Calculated properties

Formula	Space group	Case	Theory	Remark	Result	observed
TaV2 Laves phase	Fd-3m, #227	+1% [001] uniaxial strain	DFT-PBEsol	-	average DOS within approximately ±0.2 eV of the Fermi level 1.483 states/eV per atom; total energy per atom referenced to zero strain 0.556 meV/atom; uniaxial stress σ (positive in tension) 1.331 GPa	-
AuGa2	Fm-3m, #225	-	SCAN	-	average DOS within approximately ±0.2 eV of the Fermi level 0.284 states/eV per atom; ⟨vF⟩ 11.50 10⁵ m/s	-
PbNi3Hf4O12	Pm, #6	-	PBE+U	-	maximum local spin moment 1.800 μ_B	-
TiNb2CN2	P-3m1	-	DFT-PBE	-	enthalpy of formation -1.13 eV atom⁻¹	-
argutite (GeO2)	-	biaxially strained by +2.4% in the (001) plane	DFT-PBE	-	total energy per atom referenced to zero strain 9.112 meV/atom; mean in-plane stress σ∥ (positive = tensile) 6.248 GPa	-
GeVCSn	P3m1, #156	-	AM05	not the ground state	average DOS within approximately ±0.2 eV of the Fermi level 0.639 states/eV per atom; ⟨vF⟩ 2.841 10⁵ m/s; spin polarisation of the electronic states near the Fermi level -12.98 %; maximum local spin moment 1.073 μ_B	-
ordered Si0.5Ge0.5	P63/mmc, #194	-	DFT-PBE	-	mean atomic volume 18.3 A^3/atom	-
Sn3PtS7Se	R3m, #160	-	DFT-PBEsol	doubtful	electron effective mass m* 0.50 m_e	-
C1b MnPtSb	-	-	SevenNet-l3i5 (machine-learned potential)	-	compression modulus 108 GPa	-
hexagonal diamond Si	-	-	DFT-PBE	-	min. optical phonon freq. at Γ (imag. as negative) 102.5 cm⁻¹	-
MgNiFe4O8	R3m, #160	-	LDA+U	not the ground state	maximum local spin moment 4.195 μ_B	-
BaTiO3	I4/m, #87	-	SCAN	-	electron effective mass m* 3.47 m_e	BaTiO3 (P4mm): electron mass 6.5 m_e
BaAl4	I4/mmm	-	DFT-PBEsol	-	min. optical phonon freq. at Γ (imag. as negative) 78.32 cm⁻¹	-
Y2Sc2AlN5	Cm, #8	-	DFT-PBEsol	-	mean atomic volume 12.1 A^3/atom	-
orthorhombic NiGe	-	under biaxial strain of +1.6% in the (010) plane, other dimensions fixed	DFT-PBE	-	mean NN distance 2.375 Å; shortest Ni–neighbor distance in the first coordination shell 2.375 Å; distance from Ni to its farthest first-shell neighbor 2.867 Å	-
Pb2SnS3	Immm, #71	-	DFT-PBEsol	-	mean atomic volume 25.0 A^3/atom	-
MoSTe	R3m, #160	biaxially strained by +1.2% in the (0001) plane	PBE+D3(BJ)	-	strain perpendicular to the (0001) plane -0.757 %	-
LaAgO2	R-3m, #166	-1% [0001] uniaxial strain	HSE06@PBE	-	computed direct gap Eg,dir 4.351 eV	-
CsNaMgSe2	P-4m2	-	PET-OMat-S+D3(BJ) (machine-learned potential)	without LO-TO splitting	ω_max(Γ) 264 cm⁻¹	-
Ta5CN4	R-3m, #166	at a pressure of 1.5 GPa	DFT-PBEsol	-	computed band gap 0.00 eV	-
HfOs	Pm-3m, #221	under biaxial strain of +2% in the (111) plane, other dimensions fixed	DFT-PBE	without LO-TO splitting	ω_max(Γ) 141 cm⁻¹	-
Hf3TiO8	I-42m	-	DFT-PBE	-	mean atomic volume 10.9 A^3/atom	-
Pb3HfNb2O9	Cmmm, #65	biaxially strained by +0.5% in the (001) plane	DFT-PBEsol	-	mean atomic volume 13.5 A^3/atom	-
ordered InGa0.5Al0.5O3	Cm, #8	biaxially strained by +3% in the (001) plane	DFT-PBE	-	mean atomic volume 12.7 A^3/atom	-
Bi	Pmma, #51	initially P2/m	DFT-PBEsol	-	mean atomic volume 33.2 A^3/atom	Bi (R-3m): volume 35.39 Å³/atom (diffraction)
InPbSe2	P4/mmm, #123	keeping the InPbS2 lattice	DFT-r2SCAN	-	average DOS within approximately ±0.2 eV of the Fermi level 0.280 states/eV per atom; ⟨vF⟩ 6.587 10⁵ m/s	-
Li2InCd	Fm-3m, #225	at a pressure of 2 GPa	DFT-PBEsol	-	Hill-averaged Poisson ratio 0.255; polycrystalline longitudinal sound velocity 3.743 km s⁻¹; polycrystalline transverse sound velocity 2.147 km s⁻¹; Debye temperature from elastic wave velocities 276.1 K	-
ordered AlP0.5As0.5	R3m, #160	keeping the Ga2PAs lattice	GFN1-xTB (tight binding)	without LO-TO splitting	ω_max(Γ) 343 cm⁻¹	-
SnSSe	-	sheet, -1% biaxial strain in its plane	CHGNet 0.3.0 (machine-learned potential)	-	total energy per atom referenced to zero strain 0.708 meV/atom; mean in-plane stress (σxx + σyy)/2 (negative in compression) -0.275 N/m	-
Hf3Zr2C2N3	R3m, #160	biaxially strained by -1.6% in the (0001) plane	PET-OMAD-S (machine-learned potential)	-	total energy per atom referenced to zero strain 8.535 meV/atom; mean in-plane stress σ∥ (positive = tensile) -7.333 GPa	-
InAu7O4	C2/m, #12	biaxially strained by +3% in the (100) plane	DFT-PBE	-	b 6.804 Å; unit-cell parameter c 10.26 Å; crystallographic density Dx 10.98 g/cm^3; strain perpendicular to the (100) plane -5.241 %	-
ordered W0.5Mo0.5SSe	P3m1, #156	-	PBE+D3(BJ)	-	mean atomic volume 18.5 A^3/atom	-